First-principles data

phonons alone in PBEsol, at 300 K predicts that tetragonal ZrTiSb (P4/nmm) has a 300 K mean free path of conduction electrons of 7.1 nm.
GGA-PBEsol gives tetragonal PbTiO3 (P4mm) a mean atomic volume of 13 Å³/atom. When it is measured, the volume is 12.66 Å³/atom (90 K, diffraction).
r²SCAN gives orthorhombic BaGaSbO (Pmn2₁) (spin-restricted) a density of 5.45 g/cm^3 and a cohesive energy of 4.16 eV atom⁻¹.
HSE gives tetragonal SrHI (P4/nmm) a calculated energy gap of 4.3 eV.
r²SCAN predicts that orthorhombic K₂Sn₂SbAs (Pmc2₁) has a density of 4.15 g/cm^3, an E_compound − E_competing phases of 12 meV/atom and a cohesive energy of 2.73 eV atom⁻¹.
GGA-PBEsol gives beta-PdZn (P4/mmm) an intrinsic resistivity at 300 K of 4 μΩ-cm.
a learned potential, quasi-harmonic to first order, on a structure that the potential relaxed and DFT didn't gives Cs2RbAlF6 (Fm-3m) an αL (directional avg., 300 K, ML potential) of 25.4 ×10⁻⁶ K⁻¹, a thermodynamic Grüneisen parameter at 300 K computed with a machine-learned interatomic potential of 1.60, a constant-volume temperature derivative of pressure at 300 K from a machine-learned force field of 3.18 MPa/K, an αa(300 K) from a machine-learned interatomic potential of 25.4 ×10⁻⁶ K⁻¹, a linear thermal expansion coefficient along the b axis at 300 K from a machine-learned potential of 25.4 ×10⁻⁶ K⁻¹ and a thermal expansion coefficient along the c axis at 300 K from a machine-learned potential of 25.4 ×10⁻⁶ K⁻¹.
r²SCAN gives tetragonal RbAg₂VO₄ (I-42m) an enthalpy of formation of -1.6 eV atom⁻¹.
r2SCAN, for the best-conducting or the mean polarisation predicts that orthorhombic LuPtSi (Pnma) has a ħω_p of the lowest plasmon (most conductive polarisation or polarisation average) of 17.24 eV.
r²SCAN gives trigonal Co₂TeO₆ (P-31m) a density of 6.77 g/cm^3, an E_compound − E_competing phases of 57 meV/atom and a cohesive energy of 4.33 eV atom⁻¹.
r2SCAN, Reuss's bound at 300 K gives cubic Tm₃ScNi₈Sn₄ (Pm-3m) a BR (300 K, r2SCAN) of 122.3 GPa.
HSE predicts that orthorhombic ZnGaPS (Pmn2₁) has an enthalpy of formation of -0.7 eV atom⁻¹.